Compound, Space group, System, Method, Remark, Result, observed
triclinic C14H6Br2O2, No. 2, under 4 GPa pressure, r²SCAN+D3(BJ), -, mean atomic volume 9.8 A^3/atom, "C14H6Br2O2 (P-1) at ambient pressure: volume = 11.91 Å³/atom (100 K, diffraction)"
tetragonal Cl4I2TeTl2, No. 87, -, r²SCAN, -, enthalpy of formation -0.84 eV/atom, -
rhombohedral La2O6SrTa, No. 148, lattice fixed to that of SrLa2RuO6, r²SCAN, -, ⟨dNN⟩ 2.136 Å; average distance from the Ta site to its 6 nearest neighbors 2.027 Å, -
rhombohedral AlNaS2, No. 160, lattice fixed to that of AgAlS2, PBEsol, -, median optical excitation energy 6.542 eV, -
delafossite ScCuO2, R-3m, +1.5% biaxial strain in the (11-20) plane, rigid-ion Morse (force field), -, energy relative to the unstrained structure 6.869 meV per atom; mean in-plane normal stress in the tension-positive convention 5.583 GPa, -
monoclinic Ni3Pt5Si4, No. 5, -, HSE06, -, calculated electronic band gap 0.00 eV, -
tetragonal Al3Co2HfNi2, No. 115, lattice fixed to that of HfCo2Ni2Ga3, r²SCAN, -, calculated electronic band gap 0.00 eV, -
LaAlO3, Imma, on the lattice of LaVO3, HSE06, -, calculated electronic band gap 5.31 eV, "unstrained LaAlO3 (R-3c): band gap = 5.6 eV (single crystal, optical measurement)"
MgIn2Te4, Ama2, -, r²SCAN, -, me* 0.15 m0, -
monoclinic Ge2Pb2Si, No. 8, -, PBEsol, "doubtful: the k-mesh, or the interpolation on it, may be too coarse", density of states within about 0.2 eV of the Fermi energy 0.168 states/eV per atom, -
tetragonal MgNiSc2, No. 123, -, LDA, -, density of states within about 0.2 eV of the Fermi energy 0.770 states/eV per atom; average Fermi velocity 3.324 10⁵ m/s, -
SrZrFe4Ge4, C2/m, spins ferromagnetic, PBEsol, -, net magnetization 0.71 μB/atom, -